DFT results

triclinic CF₅NS₂ in No. 2, under 1 GPa pressure / rVV10 / mean atomic volume: 13.8 A^3/atom; vs experimental value: CF5NS2 (P-1) at ambient pressure: volume 15.72 Å³/atom (diffraction)
trigonal TePBr in No. 156 / HSE06+D3(BJ) / ΔH_f: -0.13 eV per atom